Simulation summary

Formula; Symmetry; System; Functional; Remark; Result; measured
BAlSb2; R3m; -; PET-OMAD-S (machine-learned potential); -; "Voigt–Reuss–Hill shear modulus 36.33 GPa; Hill-averaged Young's modulus 91.93 GPa; elastic stiffness constant C11 107.2 GPa; elastic stiffness constant C12 37.27 GPa; elastic stiffness constant C13 36.42 GPa; elastic stiffness constant C33 161.5 GPa"; -
rhombohedral PbBaO₂; R3̄m; -; PBE+D3(BJ); -; "Voigt–Reuss–Hill shear modulus 14.01 GPa; Hill-averaged Young's modulus 37.79 GPa; elastic stiffness constant C11 52.06 GPa; elastic stiffness constant C12 20.19 GPa; elastic stiffness constant C13 31.44 GPa; elastic stiffness constant C33 156.1 GPa"; -
hexagonal potassium bismuthide; P6₃/mmc; -; LDA; -; "Voigt–Reuss–Hill shear modulus 7.97 GPa; Hill-averaged Young's modulus 20.40 GPa; elastic stiffness constant C11 30.10 GPa; elastic stiffness constant C12 13.21 GPa; elastic stiffness constant C13 5.00 GPa; elastic stiffness constant C33 32.87 GPa"; -
GaSb; F-43m; on the lattice of InSb; PBEsol; -; "Voigt–Reuss–Hill shear modulus 22.09 GPa; Hill-averaged Young's modulus 46.47 GPa; elastic stiffness constant C11 41.89 GPa; elastic stiffness constant C12 4.99 GPa; elastic stiffness constant C44 24.90 GPa; Poisson's ratio (Hill) 0.052"; "unstrained GaSb (cubic, F-43m): Young's modulus 76 GPa (298 K); unstrained GaSb (sphalerite, F-43m): Poisson's ratio 0.3; unstrained GaSb (zincblende, F-43m): shear modulus 35.4 GPa (isotropic polycrystal average)"
rutile hafnium oxide; -; -; MACE-MPA-0 (machine-learned potential); -; "Voigt–Reuss–Hill shear modulus 103.4 GPa; Hill-averaged Young's modulus 266.6 GPa; elastic stiffness constant C11 265.3 GPa; elastic stiffness constant C12 177.0 GPa; elastic stiffness constant C13 148.2 GPa; elastic stiffness constant C33 455.3 GPa"; HfO2 (P21/c): shear modulus 109.2 GPa (powder, sonic resonance at room temperature), Young's modulus 283.6 GPa (powder, sonic resonance at room temperature)
monoclinic ordered Cd₀.₈Hg₀.₂Te; Cm; -; MACE-MPA-0+D3(BJ) (machine-learned potential); -; "Voigt–Reuss–Hill shear modulus 11.11 GPa; Hill-averaged Young's modulus 30.40 GPa"; -
trigonal InAuBaAs₂; P3m1; -; optB88-vdW; doubtful; "Voigt–Reuss–Hill shear modulus 14.05 GPa; Hill-averaged Young's modulus 38.28 GPa; elastic stiffness constant C11 83.20 GPa; elastic stiffness constant C12 49.77 GPa; elastic stiffness constant C13 23.63 GPa; elastic stiffness constant C33 66.43 GPa"; -
hexagonal GaInTe₃; P6₃/mmc; -; PBE; doubtful; "Voigt–Reuss–Hill shear modulus 6.70 GPa; Hill-averaged Young's modulus 18.99 GPa; elastic stiffness constant C11 49.31 GPa; elastic stiffness constant C12 46.82 GPa; elastic stiffness constant C13 20.63 GPa; elastic stiffness constant C33 73.00 GPa"; -
cubic In₃La; Pm3̄m; -; PBEsol; -; "Voigt–Reuss–Hill shear modulus 33.59 GPa; Hill-averaged Young's modulus 84.93 GPa; elastic stiffness constant C11 99.77 GPa; elastic stiffness constant C12 40.10 GPa; elastic stiffness constant C44 36.36 GPa; Poisson's ratio (Hill) 0.264"; -
hexagonal ordered InSe₀.₅S₀.₅; P6̄m2; -; PET-OMAD-S+D3(BJ) (machine-learned potential); -; "Voigt–Reuss–Hill shear modulus 19.24 GPa; Hill-averaged Young's modulus 49.17 GPa; elastic stiffness constant C11 72.23 GPa; elastic stiffness constant C12 29.79 GPa; elastic stiffness constant C13 20.35 GPa; elastic stiffness constant C33 53.27 GPa"; -
monoclinic zinc tetraphosphide (ZnP₄); P2₁/c; on the lattice of CdP4; SevenNet-l3i5 (machine-learned potential); -; "Voigt–Reuss–Hill shear modulus 12.18 GPa; Hill-averaged Young's modulus 31.34 GPa; Poisson's ratio (Hill) 0.287; longitudinal wave speed c_L in a polycrystal 3.690 km/s; polycrystalline shear wave velocity 2.018 km/s; Debye temperature Θ_D from the average sound velocity 242.7 K"; -
Y2InN3; I4/mmm; -; PET-OMat-S (machine-learned potential); -; "Voigt–Reuss–Hill shear modulus 98.12 GPa; Hill-averaged Young's modulus 240.8 GPa; elastic stiffness constant C11 282.8 GPa; elastic stiffness constant C12 53.06 GPa; elastic stiffness constant C13 96.23 GPa; elastic stiffness constant C33 268.5 GPa"; -